Computed values

r2SCAN meta-GGA gives N on O's site in amorphous In-Ga-Zn oxide (In:Ga:Zn = 3:1:2) (at an O site originally bonded to In at 2.07 Å, In at 2.13 Å, In at 2.15 Å, Fermi level at the conduction band minimum, against ½N2 and ½O2) (remark: a learned potential made the glass; not checked against measurements, and a related check on crystals missed; one site in one model; includes a lasting rearrangement of the glass) an energy required to form the defect in charge state +1 of 4.89 eV.
r2SCAN meta-GGA predicts that La-substituted wurtzite GaN (16.7% cation-site substitution) ((0001) thin film under -3% biaxial strain, one quasirandom Ga40La8N48 supercell) (remark: not checked against measurements) has an electromechanical coupling coefficient k_t² of 0.4 %.
HSE06 on r²SCAN+rVV10 geometries gives wurtzite Al0.75Sc0.25N with Gd on 2.08% of the cation sites (stress-free, one quasi-random Al35Sc12GdN48 cell, uniform polarization reversal through the layered hexagonal structure) (remark: 4f levels left out) a calculated band gap (at the transition state) of 3.1 eV.
r2SCAN meta-GGA gives interstitial O in amorphous In-Zn oxide (In:Zn = 1:2) (charge -2, as an oxide ion, with O bonded to Zn at 2.05 Å, In at 2.05 Å, Zn at 2.06 Å, In at 2.19 Å) (remark: a learned potential made the glass) a highest harmonic vibrational frequency of the defect atoms (host fixed) of 548 cm^-1 and a net Bader charge of that oxygen atom of -1.27 e.
scalar-relativistic CCSD(T) gives the isolated neutral Co–Ni diatomic system (lowest state found, head-on (180° c.m. scattering), c.m. energies) (remark: not checked against measurements; less sure, as one determinant describes the pair poorly) a minimum internuclear distance at a collision energy of 1 eV of 1.671 Å, a minimum internuclear distance at a collision energy of 3 eV of 1.555 Å, a minimum internuclear distance at a collision energy of 10 eV of 1.366 Å and a minimum internuclear distance at a collision energy of 100 eV of 0.934 Å.
transition-state theory on RPBE with PBEsol's prefactor gives a single Rh adatom at a close-packed step of Ta(110) (remark: the same calculation in r2SCAN+rVV10 missed its lab check on barriers; the prefactor is assumed, and may be tenfold off) a push-out rate per path for descending the step at 25 °C of 1.1e-05 s⁻¹, a push-out rate per path for descending the step at 100 °C of 0.031 s⁻¹, a push-out rate per path for descending the step at 250 °C of 260 s⁻¹ and a push-out rate per path for descending the step at 400 °C of 39000 s⁻¹.
HSE06 ΔSCF on r²SCAN+rVV10 geometries predicts that a C atom (in a molecule with no bond to the surface; bonded to 2 H, C and S) of intact adsorbed EtSH on amorphous SiO2 with 4.1 OH per nm² (coverage 0.69 per nm²) (remark: not checked against measurements; one small patch, and a learned potential made the glass; the surface is metastable, as it has a lower form) has a core-level C 1s binding-energy shift (relative to C bonded to 2 H, C and S in gaseous EtSH) of -0.47 eV.
RPBE on rescaled r²SCAN geometries predicts that a neutral monovacancy in cubic Pd (space group Fm-3m, No. 225) (remark: not checked against measurements; run without spin, though r2SCAN would give the crystal moments) has an energy of formation of 1.0 eV. When Pd (Fm-3m) is measured, the vacancy formation energy is 1.85 eV (by positron annihilation).
r²SCAN+rVV10 gives the reaction SiH3Me → SiH2Me* + H* (SiH3Me = methylsilane) on Si0.5Ge0.5(100)-(2×1):Cl (1 Cl per dimer atom) (cell footprint 1.22 nm²) (remark: not checked against measurements; one random arrangement of the alloy) a reaction energy before product desorption, relative to the separated reactants of 0.36 eV.
DFT-LDA gives wz-GaN:Ca,Nb with 4.17% Ca and 2.08% Nb as percentages of all cation sites (stress-free, one Ga45Ca2NbN48 SQS, homogeneous ferroelectric reversal along the path through the layered-hexagonal nonpolar reference) (remark: not checked against measurements) a polarization reversal barrier of 415.2 meV per formula unit, an end-point energy difference of the switching path (final minus initial) at fixed dopant arrangement of 0.8 meV per formula unit and a spontaneous polarization Ps (half the switched charge along c) of 133.2 μC/cm2.
r2SCAN meta-GGA predicts that a defect pair of B replacing Si and F in an interstitial position in 4H-SiC (space group P63mc, No. 186) (4H polytype, charge 0, Cs symmetry, local vibrational mode: the highest of 4) (remark: the structure may be metastable in r2SCAN; may lie within the host's longitudinal optical band) has a squared amplitude of the normalised mass-weighted eigenvector on a C atom 1.71 Å from the defect B, larger of 2 such values of 0.23, a mode KE fraction on one C at 1.71 Å from defect B (lower of 2 values) of 0.19, a KE(defect F)/KE(mode) of 0.08, a mode KE fraction on one C (1.48 Å from defect F) of 0.06, a KE(defect B)/KE(mode) of 0.04 and a mode KE fraction on one C (1.66 Å from defect B) of 0.02.
optB88-vdW//r²SCAN+rVV10 predicts that RuO4 adsorbed on a full inhibitor layer of HCOOH (bound by HCOOH → CHO2* + ½ H2; 5.6 per nm²) on bare TiN(100) (1.78 nm² cell) (remark: not checked against measurements; its electronic state is in doubt; the adsorbed precursor is ionized, so this holds only at about one per cell) has a ΔE_ads for the molecularly adsorbed state (negative = stable) of -0.89 eV.
rev-vdW-DF2 predicts that the splitting of an adsorbed O2 molecule into 2 O adatoms on O-precovered Ir(111), initial O coverage 9.7 nm⁻² (1.03 nm² of surface per periodic cell) (remark: this method missed its lab check on clean surfaces' barriers; the layer rearranges into a higher form than its reference, and a lower one may exist; the barrier may be too high, as the path starts above the reactants' lowest state; the search may have missed a lower arrangement of the layer) has an Ea from the adsorbed reactant of 0.36 eV.
rev-vdW-DF2 gives the reaction Sc(cyclo[CCHCHCHCH])* → Sc* + cyclo[CCHCHCHCH]* on Al/Sc-terminated Al3Sc(111) precovered with 13.8 Al per nm² (1.16 nm² of surface per periodic cell) (remark: DFT didn't follow the whole path) a breaking Sc-C bond distance at the TS of 3.25 Å, an abs(ν_imag) at the TS, rigid slab of 79 cm^-1, a net Bader charge of the adsorbate at the transition state of -0.59 e and a ZPE difference between transition state and initial state of -0.06 eV.
harmonic transition-state theory on r²SCAN+rVV10//rev-vdW-DF2 gives the reaction Ti(CH3NCH2)* → Ti* + CH3NCH2* on Al-terminated γ-TiAl(110) (remark: the same calculation in rev-vdW-DF2 missed its lab check on barriers; the energy of spin polarization is rev-vdW-DF2's; the surface itself rearranges; a much lower path may exist; the slab's lower magnetic state isn't used) a log10 of the backward rate constant in site⁻¹ s⁻¹ at 300 °C and unit coverages of 6.4.
r²SCAN+rVV10 gives the band of the bend of SiH bonded to three Si (8 modes per cell) at the reacting site before the step Si-H* + MoO2Cl2 → Si-MoO2Cl* + HCl on H/Si(111) at 1 ML coverage (one H atop each surface Si) (cell covering 1.2 square nanometres) (remark: not checked against measurements; this method's intensities are noisy on Si and Ge, and weak ones by twofold or more) an absolute IR intensity A per cell (E-field perpendicular to the surface) of 0.0 km/mol.
r²SCAN+rVV10//rev-vdW-DF2 predicts that the reaction Co(CO)3(NO)(g) + 6 SiH2Cl2(g) → CoSi2(s) + 4 SiHCl3(g) + 3 CO(g) + 4 H2(g) + NO(g) (remark: this method missed its lab check, putting depositions too far uphill) has a reaction energy without zero-point or thermal corrections of 1.83 eV, a free energy change of the reaction at 200 °C, 1 bar of each gas of -1.18 eV, a free energy change of the reaction at 300 °C, 1 bar of each gas of -1.73 eV and a free energy change of the reaction at 400 °C, 1 bar of each gas of -2.28 eV.
ωB97M-V//ωB97X-D3(BJ) predicts that Cl atom loss from gaseous SiCl2(NiPr2) to form SiCl(NiPr2) (remark: not checked against measurements) has a BDE(0 K) of 2.62 eV.
HSE06 on r²SCAN+rVV10 geometries gives La,Ta-codoped polar orthorhombic HfO2 (Pca2₁) with 3.12% La and 3.12% Ta on the cation sites (σ = 0, Hf30LaTaO64 SQS (one configuration), homogeneous P reversal through Pbcm, O anions traversing the metal planes) (remark: not checked against measurements) a polarization reversal barrier of 190.3 meV per formula unit.
r²SCAN+rVV10 gives the reaction Si-C + H2 → Si-H + H-C of one molecule with one Si-C bond in amorphous organosilicate dielectric (SiCOH) with a CH2 bridge fraction of 0.25 (model composition Si32C16O48H32) (final state of the reaction at one representative bond, initial d(Si–C) = 1.87 Å, attacked Si bound to 1 O + 3 C, leaving C to 2 H + 2 Si, initial angles to the bond at C = 109°, 110°, 116°) (remark: the glass is a bond-switching model) a distance between the attacked Si and the leaving C of 3.67 Å, a distance between the attacked Si and the attacking H of the molecule of 1.46 Å, an internuclear distance r between the attacking and transferred H atoms of the molecule of 2.10 Å and an internuclear distance r from the migrating H to the leaving-group C of 1.09 Å.
ωB97M-V/SMD//B3LYP-D4 with no outer waters gives the aqueous [WO2(C3H2O4)(OH)2]²⁻ ion (distorted octahedral, singlet, ligand bound by 2 carboxyl O; ligand, in any protonation state: malonate) a smallest W–O_carboxyl WBI of 0.30, a highest W–O(carboxyl) Wiberg bond order of 0.31, a W–O(oxo) Wiberg bond order of 1.59 and a Wiberg index for the tungsten–hydroxide bond of 0.70.
HSE06 on r²SCAN geometries gives a Ga atom (bonded to 4 O; 3.35 Å from the defect) at an O vacancy holding two H (charge 0; as two H on metals; the missing O was bonded to 1 In and 3 Ga; nearest metals Ga at 2.1 Å, Ga at 2.1 Å, In at 2.3 Å, Ga at 2.8 Å and In at 3.5 Å) in In-Ga-O in the amorphous phase (In:Ga at. ratio 1:5) (remark: such values missed their lab check; a learned potential made the glass) a nuclear quadrupole coupling constant C_Q of ⁷¹Ga of 21.9 MHz.
HSE06+rVV10 on r²SCAN+rVV10 geometries gives one Na atom on free-standing pristine monolayer GaS (remark: not checked against measurements) an Eb for penetration through the sheet, from the landing site of 2.31 eV.
r²SCAN+rVV10//rev-vdW-DF2 gives Ni(CH3C(O)CHC(CH2)O)(acac) adsorbed on Ni(111) (acac: acetylacetonate) (remark: the same calculation in rev-vdW-DF2 missed its lab check; its magnetic state may differ from rev-vdW-DF2's) a ΔE_form (ref. Ni(s), CH4(g), H2O(g), H2(g)) of 9.46 eV.
one-shot HSE06 on r²SCAN+rVV10 orbitals and geometries predicts that a vacuum-separated HfO2 (100) slab containing 3 cation planes and constructed from the non-centrosymmetric orthorhombic structure (space group Pca2_1) (bare slab, polar direction along c) (remark: not checked against measurements; it may have no barrier to the lower form; only metastable; the k-mesh can miss a band edge) has an IP (average of both sides) of 7.66 eV, an electron affinity E_vac − EC (avg. of both sides) of 2.90 eV and a calculated band gap (counting any surface states) of 4.8 eV.
harmonic transition-state theory on optB88-vdW//rev-vdW-DF2 gives the elementary step SiCl4* + * → SiCl3* + Cl* on C54-TiSi2(111) with Si termination (remark: the same calculation in rev-vdW-DF2 missed its lab check on barriers) a log10(k1/s⁻¹), forward step, T = 200 °C of 5.5, a log10(k1/s⁻¹), forward step, T = 300 °C of 6.7, a log10(k1/s⁻¹), forward step, T = 400 °C of 7.6, a log10 of the backward rate constant in site⁻¹ s⁻¹ at 300 °C and unit coverages of 0.8 and a log10 of the reactive sticking coefficient at 300 °C of -5.1.
scalar-relativistic PBE0 gives the isolated neutral F–Ar diatomic system (lowest state found, E(AB) − E(A) − E(B)) (remark: not checked against measurements) an E_int at R = 0.1 Å of 11918.9 eV, an E_int at R = 0.125 Å of 8366.8 eV, an E_int at R = 0.15 Å of 6171.2 eV, an E_int at R = 0.2 Å of 3640.5 eV, an E_int at R = 0.25 Å of 2290.1 eV and an E_int at R = 0.3 Å of 1520.3 eV.
B3LYP-D4/C-PCM gives OH⁻-mediated In–O bond scission in the In2O3 model cluster In(OH)F(H2O)-OIn(OH)2(H2O) in water (hydrolytic pathway, 1 M etchant, 3 added explicit waters) (remark: this method missed its lab check; the metal has fewer neighbors than in many solids, so may react far more easily than its film; the metal may hold too few waters; ωB97M-V's barriers on metals are below measured ones; forms with a further bridge, which can be much lower, were left out) a free energy rise between the two structures that determine the ωB97M-V barrier (25 °C) of 37.1 kJ/mol.
RPBE//rev-vdW-DF2 predicts that the transfer of one hydrogen atom from NH3* to the surface, leaving NH2*, on Mo(110) initially covered with 2.3 Cp rings/nm² (1.75 nm² of surface per periodic cell) (remark: not checked against measurements) has an energy of reaction with all species adsorbed separately of -0.84 eV.
DFT-LDA gives Gd-doped zinc-blende Al0.83Sc0.17N (8.33% of cations replaced) (zero stress, one Al36Sc8Gd4N48 special quasirandom structure (SQS)) (remark: the same calculation in HSE06 missed its lab check; 4f levels left out) a calculated band gap (counting any defect levels) of 2.8 eV.
PBE0-D3(BJ)//ωB97X-D3(BJ) predicts that the gas-phase silylation Ir(acac)(cod) + Si2H6 → Ir(SiH3)(cod) + SiH3OC(CH3)(CHC(CH3)(O)) (acac: acetylacetonate, cod: 1,5-cyclooctadiene) (remark: not checked against measurements; a far lower saddle may exist) has a TS enthalpy at 298 K relative to separated reactants (singlet pathway, step 2 of 2) of 34.2 kJ/mol.
binary-encounter-Bethe (BEB) theory on Hartree-Fock orbitals with an ωB97M-V threshold gives gaseous CF3C≡CF (name: tetrafluoropropyne) (remark: not checked against measurements) a position of the maximum in the electron ionisation cross-section of 110 eV.